First-principles data

VSb3Se8 (R-3m, no. 166) by LDA (remark: doubtful: it includes the strain energy of another functional's geometry) => formation energy per atom -0.28 eV/atom
MgHfO3 (magnesium hafnate) (P4mm, no. 99) by PBE0 => theoretical Eg 4.21 eV
Au4In3Sb (P2/c, no. 13) by MACE-MPA-0 (machine-learned potential) (remark: doubtful: the cells may differ in a second way, such as a distortion that only some of them made, so their differences needn't come from the stated change) => relative energy vs. I4/mmm ordering -18.95 meV/atom
WCrO6 (P4/nmm, no. 129), at 15 GPa by revTPSS => density of states within about 0.4 eV of the Fermi energy 0.139 states/eV per atom
Mg2Hf2SnO8 (C2/m) by OFR2 => average electron effective mass 0.43 m_e
WMoNi2 (P4/mmm, no. 123), on the lattice of WMoRu2 by r2SCAN => bulk modulus 148 GPa
ZrVSe4 (P2/m, no. 10) by r2SCAN+rVV10 => theoretical density 5.519 g/cc, mean nearest-neighbour distance 2.570 Å, cell parameter a 6.084 Å, unit cell dimension b 3.614 Å, c-axis lattice parameter 6.270 Å, angle between the a and c axes of the conventional cell 90.19 deg
ZnY2Cu2 (P4/mbm, no. 127) by r2SCAN-L (remark: doubtful: it includes the strain energy of another functional's geometry) => formation energy per atom -0.27 eV/atom
Ba2HfS4 (Pbam, no. 55) by PBEsol => bulk modulus 51 GPa
Hg3BiI3 (Pm) by r2SCAN => theoretical Eg 0.00 eV
CsZn2I5 (C2, no. 5) by PBEsol+D3 (remark: doubtful) => directionally averaged hole effective mass (harmonic mean) 1.098 m_e
UNi2B2C (I4/mmm, no. 139) by N12 => formation energy per atom -0.49 eV/atom
Mn3FeB3C (Pm, no. 6), +2.4% biaxial strain in the (001) plane, other dimensions held by r2SCAN => magnetic moment 1.12 Bohr magnetons per atom
Sn3ZrSSe7 (Cm, no. 8) by rVV10 (remark: without LO-TO splitting) => ω_max(Γ) 309 cm^-1
NaFeAlH6 (P312), -1.5% biaxial strain in the (0001) plane by HSE06 => average electron effective mass 1.09 m_e
Heusler TiCo2Al, +1% uniaxial strain along [001] by PBEsol => theoretical density 6.679 g/cc, mean nearest-neighbour distance 2.497 Å, shortest bond length from Ti to its first coordination sphere 2.497 Å, longest Ti bond length in the first coordination shell 2.497 Å, average transverse strain -0.341 %
Co3Pd4Ni (Pmm2, no. 25), -1% uniaxial strain along [010] by EAM (force field) => E_strain 0.742 meV/atom, σ (uniaxial, tension positive) -1.804 GPa
A15 Mo3Al by SG4 => volume 14.9 Å3/atom
Ir7Zn (Fm-3m) by rMS-RPBEl => formation energy per atom -0.01 eV/atom
Nb2VSe4Te2 (P3m1, no. 156) by rev-vdW-DF2 => magnetic moment 0.10 Bohr magnetons per atom
La2AsN (Fd-3m, no. 227) by MACE-MPA-0+D3(BJ) (machine-learned potential) => formation energy per atom -1.41 eV/atom
Co3Ni3Pt2 (R3m, no. 160) by r2SCAN => volume 12.3 Å3/atom
SrI2 (strontium iodide) (R-3m, no. 166) by BEEF-vdW => volume 50.6 Å3/atom [observed: SrI2 (Pbca): volume 41.18 Å³/atom (diffraction)]
MgGeTl2In2O8 (Cm, no. 8) by PBEsol => formation energy per atom -1.43 eV/atom
PbAg2SnS4 (I222, no. 23), started as I222 (form 1) by r2SCAN => cell parameter a 6.902 Å, unit cell dimension b 7.304 Å, c-axis lattice parameter 7.601 Å, theoretical density 5.805 g/cc, mean nearest-neighbour distance 2.507 Å, shortest Pb–X distance (X any atom) 3.084 Å
InF3 (R-3c), -1.5% biaxial strain in the (0001) plane by PBE0@PBE => theoretical smallest direct gap 7.179 eV [observed: unstrained InF3 (R-3c): band gap 8.2 eV]
Li2HgSiSe3Te (Cc, no. 9) by MACE-MPA-0 (machine-learned potential) => shear sound speed (polycrystalline) 1.580 km/s, elastic-constant Debye temperature TD 175.9 K
Ti4FeCu3 (P4/mmm, no. 123) by SevenNet-0 (machine-learned potential) (remark: doubtful: it relaxed to a cell whose proportions differ from the given one's by over 8%) => G_VRH 22.07 GPa, Young's modulus E in the Hill approximation 62.18 GPa, elastic constant C11 145.2 GPa, elastic constant C12 116.1 GPa, elastic constant C13 104.3 GPa, elastic constant C33 111.3 GPa
4H-zinc sulfide by vdW-DF-C09 => directionally averaged hole effective mass (harmonic mean) 0.403 m_e [observed: ZnS (wurtzite, P63mc): hole mass 0.6 m_e]
MgCu2SiS4 (I-42m, no. 121) by PET-OMat-S (machine-learned potential) => volume 18.9 Å3/atom [observed: MgCu2SiS4 (Pmn21): volume 18.83 Å³/atom (293 K, diffraction)]
Sc5SiTe4 (I4/m, no. 87), +3% biaxial strain in the (001) plane by r2SCAN => density of states within about 0.2 eV of the Fermi energy 0.610 states/eV per atom, E_strain 16.33 meV/atom, average of the two in-plane principal stresses (tension taken as positive) 3.190 GPa
LuFeNSe (P4/mmm, no. 123) by rSCAN (remark: not the ground state; doubtful: the run may have ended in a false, metastable or unconverged electronic or spin state) => density of states within about 0.2 eV of the Fermi energy 0.723 states/eV per atom, Fermi velocity averaged over the Fermi surface 2.434 10⁵ m/s, spin polarization near EF -75.71 %